Within PET-OMat-S (machine-learned potential), zinc-blende cadmium sulfide (F-43m, No. 216) (+2% uniaxial strain along [001]) is found to have an E_strained − E_unstrained of 1.074 meV atom⁻¹ and a uniaxial stress (tension positive) of 0.647 GPa.
Within hybrid DFT (HSE06), palladium sulfide (P42/mmc, No. 131) is found to have a theoretical band gap of 0.98 eV. Experimentally, PdS (P42/m) has an optical gap of 1.6 eV (at an unstated temperature).
Y3Sc4InN8 (Pm) (at 6 GPa) was studied in RPBE, where its theoretical band gap equals 0.53 eV.
Ba2CaHf3O9 (P4/mmm) was studied in DFT-PBE, where its mass per unit volume equals 7.602 g/cc, its mean nearest-neighbour (NN) spacing equals 2.243 Å, its unit-cell parameter a equals 4.168 Å, its c equals 12.50 Å and its mean bond length between the Hf site and its 6 nearest neighbours equals 2.084 Å.
ilmenite-type magnesium metagermanate was studied in DFT (r2SCAN), where its volume per atom equals 9.7 Å3/atom. In the lab, it shows a volume of 9.67 Å³/atom (diffraction).
AgSbCl4 (P3m1, No. 156) was studied in DFT (LDA) (remark: without LO-TO splitting), where its ω_max(Γ) equals 299 cm^-1.
Within PBE+D3(BJ), Ga4TeSeS2 (R3m) is found to have a mass per unit volume of 4.743 g/cc, a mean nearest-neighbour (NN) spacing of 2.443 Å, a unit-cell parameter a of 3.766 Å, a c of 46.99 Å and a mean bond length between the Ga site and its 4 nearest neighbours of 2.460 Å.
A free-standing 2D crystal of SnSb2Te4 (+1.5% uniaxial strain in its plane, at right angles to a shortest lattice vector) was studied in PBE0@PBE, where its theoretical E_g (direct) equals 1.413 eV.
Ba3SnTi2O9 (P4/mmm) (+1.6% uniaxial strain along [001], other dimensions held) was studied in PET-OMat-S (machine-learned potential), where its E_strained − E_unstrained equals 2.754 meV atom⁻¹ and its uniaxial stress (tension positive) equals 3.930 GPa.
Within DFT (r2SCAN), HfZrTaNb2N5 (Imm2) (+1.2% shear strain between [001] and [100]) is found to have a DOS within ~0.2 eV of E_F of 0.363 states/eV per atom, an E_strained − E_unstrained of 1.122 meV atom⁻¹ and a shear stress σ_s of 2.565 GPa.
Sn2PbSi (P3m1, No. 156) was studied in PET-MAD-S 1.6 (machine-learned potential), where its volume per atom equals 32.6 Å3/atom.
Within DFT-PBEsol, W2Mn3Si (P63/mmc, No. 194) (-1.2% uniaxial strain along [0001]) is found to have a strain averaged over the two transverse directions of 0.317 %.
Within DFT-PBE, PZT 50/50 (P4/mmm, No. 123) is found to have a formation energy from the elements of -2.34 eV per atom.
Within DFT (r2SCAN), ReMoO6 (P4/nmm, No. 129) (-1.5% biaxial strain in the (001) plane) is found to have a unit-cell parameter a of 5.211 Å, a c of 7.825 Å, a mass per unit volume of 5.912 g/cc, a mean nearest-neighbour (NN) spacing of 1.792 Å, a shortest Re–neighbor distance in the first coordination shell of 1.738 Å and a longest Re–X distance (X = first-shell neighbor) of 2.131 Å.
Within DFT (LDA), RbLaRu2O6 (P4/mmm, No. 123) (remark: doubtful: it includes the strain energy of another functional's geometry) is found to have a formation energy from the elements of -2.08 eV per atom.
Within MACE-MPA-0+D3(BJ) (machine-learned potential), scandium aluminate (Cm, No. 8) is found to have a volume per atom of 10.5 Å3/atom. As measured, ScAlO3 (Pnma) has a volume of 9.30 Å³/atom (283 K, diffraction).
Within SevenNet-l3i5 (machine-learned potential), BiInGa2O6 (R-3, No. 148) (R-3 order with 100% unlike pairs) is found to have a polycrystalline shear wave velocity of 2.642 km s⁻¹ and a Debye temperature Θ_D from the average sound velocity of 382.1 K.
Fe2Pt3Co3 (P4mm) was studied in DFT (LDA), where its DOS within ~0.2 eV of E_F equals 0.896 states/eV per atom, its spin polarization ratio near the Fermi energy equals -25.53 % and its maximum local spin moment equals 2.844 μB.
Within DFT (LDA), zinc-blende SiGe (at 4 GPa) is found to have a volume per atom of 19.9 Å3/atom.
Within DFT-PBE, Zr2Nb2MoC5 (R-3m) (+3% biaxial strain in the (11-20) plane, other dimensions held) is found to have a mean nearest-neighbour (NN) spacing of 2.291 Å, a shortest C–neighbor distance in the first coordination shell of 2.254 Å and a longest C–X distance (X = first-shell neighbor) of 2.414 Å.
Within PW91, CsCl-type LiAg (Pm-3m) (remark: doubtful) is found to have a mean Fermi speed of 9.109 10⁵ m/s.
Within SCAN, TaNbN2 (Imm2, No. 44) is found to have a DOS within ~0.2 eV of E_F of 0.048 states/eV per atom.
Within DFT (LDA), In5GaN6 (Cm, No. 8) is found to have a shortest N–neighbor distance in the first coordination shell of 1.954 Å and a longest N–X distance (X = first-shell neighbor) of 2.165 Å.
MgZn2O3 (Imm2) (+1.6% biaxial strain in the (001) plane) was studied in PBE+U, where its theoretical band gap equals 1.98 eV. In the lab, MgZn2O3 (alloy, P63mc) shows a band gap of 3.99 eV (film, optical transmission).
Hf2WSiO8 (Pm, No. 6) was studied in DFT-PBE (remark: doubtful: it includes the strain energy of another functional's geometry), where its formation energy from the elements equals -2.68 eV per atom.
Pb5Se4Te (I-4m2) was studied in DFT-PBEsol, where its volume per atom equals 40.4 Å3/atom.
Within DFT-PBEsol, a free-standing 2D crystal of Mo4S6TeSe (+3% biaxial strain in its plane) is found to have an E_strained − E_unstrained of 23.71 meV atom⁻¹ and an avg. in-plane σ_2D (tension > 0) of 4.232 N/m.
Within RPBE, LiCaZn2 (F-43m, No. 216) is found to have a DOS within ~0.2 eV of E_F of 0.576 states/eV per atom, a mean Fermi speed of 4.747 10⁵ m/s, an isotropic shear modulus μ (Hill approximation) of 13.99 GPa, an E_VRH of 38.54 GPa, a single-crystal elastic constant C11 of 64.66 GPa and a single-crystal elastic constant C12 of 46.36 GPa.
Pt2GeSi (Pmc21, No. 26) was studied in DFT-PBEsol, where its formation energy from the elements equals -0.61 eV per atom.
Within PET-OMAD-S (machine-learned potential), Al2PAs (F-43m, No. 216) is found to have a bulk modulus B_0 of 76 GPa.
Within DFT-PBE, MgZnO2 (R3m, No. 160) (-1.6% biaxial strain in the (0001) plane) is found to have an ε(0) of 7.5.
Within PET-OMat-S (machine-learned potential), Ga5PAs4 (R3m, No. 160) is found to have a lowest optical phonon frequency at Γ (imaginary shown as negative) of 43.39 cm^-1.